Computed values

We ran r2SCAN, for the best-conducting or the mean polarisation on Ni4P3S5 (#146) and found that its energy of the lowest plasmon for the best-conducting or the mean polarisation is 22.04 eV.

We ran r2SCAN+rVV10 on GeAs2Te4 (#166) and found that its net magnetic moment is 0.00 μB/atom.

When Na3BP2 (C2/m) is calculated with DD-RSH-CAM, the calculated excess of the least direct gap over the band gap by DD-RSH-CAM is 0.30 eV.

We ran r2SCAN meta-GGA on Hf2SeS5 (#6) and found that its mean electron effective mass is 0.21 m_e.

When BaCo2P2 (#139) is calculated with r2SCAN+rVV10, the density is 5.98 g/cm³, the energy above competing phases is -96 meV/atom, the cohesive energy is 4.73 eV/atom and the states at Fermi level is 0.48 per eV per atom.

We ran r2SCAN meta-GGA on BaRhInSn2 (I4mm) and found that its net magnetic moment is 0.00 μB/atom.

When K2MgPd2 (#129) (wavelength: 633, thickness: 10) is calculated with DFT (PBEsol), the mean absorption of a small sphere in water from 400 to 700 nm is 55.2 μm² per μm³, the mean absorption of a small sphere in water from 700 to 1350 nm is 15.9 μm² per μm³ and the mean ε2 of the transitions between bands from 800 to 2500 nm is 6.7.

We ran PBEsol, Reuss's bound at 300 K on MoAlSi (#153) and found that its Reuss bulk modulus at 300 K by PBEsol is 181.9 GPa.

When KCd4V3O12 (#15) is calculated with r2SCAN+rVV10, the calculated band gap is 2.85 eV.

When Zr2H2O3 (#166) is calculated with HSE06 hybrid DFT, the calculated least direct gap is 4.27 eV.

We ran r2SCAN meta-GGA on LaIrS3 (#63) and found that its density is 7.28 g/cm³, its energy above competing phases is 65 meV/atom and its cohesive energy is 5.43 eV/atom.

We ran DFT (PBEsol) on Sc3CS2 (#164) and found that its resistivity at 300 K of a square wire 8 nm wide is 40.8 μΩ cm.

Experiment gives MgGa2Se4 (R-3m) a band gap of 2.2 eV (290 K, optical absorption). We ran r2SCAN+rVV10 on magnesium gallium selenide (MgGa2Se4) (#166) and found that its calculated band gap is 0.79 eV.

We ran GW (G₀W₀@r2SCAN) on InAlF4 (#123) (start: r²SCAN) and found that its calculated band gap is 5.69 eV.

We ran r2SCAN+rVV10, from the elastic constants on Pb2SnBr6 (#12) and found that its longitudinal sound speed of a polycrystal is 2.41 km/s, its shear sound speed of a polycrystal is 1.22 km/s and its Debye temperature from the elastic constants is 127 K.

When Ga2TaN2 (P63/mmc) is calculated with r2SCAN+rVV10, for the best-conducting or the mean polarisation, the energy of the lowest plasmon for the best-conducting or the mean polarisation is 14.49 eV.

We ran r2SCAN+rVV10 on Mg2HfC2 (#164) and found that its net magnetic moment is 0.00 μB/atom.

We ran r2SCAN+rVV10 on K2P3 (#69) and found that its formation energy is -0.56 eV/atom.

When SnGeOs2S2 (Pm) is calculated with r2SCAN meta-GGA, the density is 10.21 g/cm³ and the cohesive energy is 5.12 eV/atom.

We ran r2SCAN meta-GGA on LaCoSi3 (#107) and found that its phonon-limited resistivity at 300 K is 27.6 μΩ cm.

When spinel Y2CdS4 (#227) is calculated with r2SCAN+rVV10, the formation energy is -1.95 eV/atom.

When Tl2CaO2 (R-3m) is calculated with r2SCAN+rVV10, averaged at 300 K, the mean hole mass is 0.87 mₑ.

When CaZnTi2O6 (#146) is calculated with r2SCAN meta-GGA, the density is 4.54 g/cm³, the energy above competing phases is 55 meV/atom and the cohesive energy is 6.00 eV/atom.

We ran r2SCAN meta-GGA on ZrMoTc2 (#225) and found that its resistivity at 300 K of a square wire 8 nm wide in r2SCAN is 32.9 μΩ cm.